Simulation summary

| formula | space group | system | theory | remark | result | measured |
|---|---|---|---|---|---|---|
| In₄As₃Sb | P4̄m2 | - | DFT-r2SCAN | - | lattice constant a 4.405 Å; lattice constant c 12.43 Å | - |
| Ce₂Si₇ | Cmmm | - | DFT-r2SCAN | - | lattice constant a 7.057 Å; lattice constant b 9.910 Å; lattice constant c 4.441 Å | a = 7.089, b = 9.964, c = 4.487 Å (on the paper's own axes) |
| Y₂ZrN₃ | I4/mmm | La_Y, 1 in every 10 substituted | DFT-r2SCAN | - | lattice constant a 3.405 Å; lattice constant c 14.40 Å; mean distance from the doped site to its 6 nearest neighbours 2.505 Å; change in volume per atom 1.915 % | - |
| Co₂AlSi₂ | P3̄m1 | Mo_Co, 1 in every 12 substituted | DFT-r2SCAN | - | lattice constant a 3.928 Å; lattice constant c 4.641 Å; mean distance from the doped site to its 11 nearest neighbours 2.577 Å; change in volume per atom 3.080 % | - |
| Cr₄Hf₂Ge₅ | Ibam | - | DFT-PBEsol | - | lattice constant a 7.651 Å; lattice constant b 16.28 Å; lattice constant c 5.003 Å | - |
| NiTa₂Se₆ | - | two-dimensional structure | DFT-r2SCAN | - | lattice constant a 3.408 Å; lattice constant b 18.56 Å; height between the outermost atoms 3.756 Å | - |
| Ba₂LaRuO₆ | R3̄ | Ga_Ru, 1 in every 4 substituted | DFT-r2SCAN | not the ground state | lattice constant a 6.075 Å; lattice constant c 14.69 Å; mean distance from the doped site to its 6 nearest neighbours 2.004 Å; change in volume per atom -0.264 % | - |
| RbLiGeF₆ | P312 | - | DFT-r2SCAN | - | lattice constant a 5.132 Å; lattice constant c 6.080 Å; density 3.341 g/cm³; mean distance to the nearest neighbour 1.940 Å; shortest distance between two atoms 1.806 Å | - |
| Mg₅Ag₂Zn | Pbam | - | DFT-r2SCAN | - | lattice constant a 5.865 Å; lattice constant b 11.19 Å; lattice constant c 4.595 Å | - |
| ZrV₂WN₂ | Pmma | - | DFT-r2SCAN | - | lattice constant a 4.364 Å; lattice constant b 4.366 Å; lattice constant c 7.454 Å; density 9.469 g/cm³; mean distance to the nearest neighbour 2.119 Å; mean distance from N to its 6 nearest neighbours 2.200 Å | - |
| Ni₃CuO | Pm3̄m | Cd_Cu, 1 in every 8 substituted | DFT-r2SCAN | - | lattice constant a 3.750 Å; mean distance from the doped site to its 12 nearest neighbours 2.703 Å; change in volume per atom 1.275 % | - |
| V₂TiMoS₈ | Pmm2 | P_S (next to 2 Mo and 1 V), 12.5% P doping | r²SCAN+D3(BJ) | - | lattice constant a 3.276 Å; lattice constant b 11.31 Å; lattice constant c 5.697 Å; mean distance from the doped site to its 3 nearest neighbours 2.343 Å; change in volume per atom -2.502 % | - |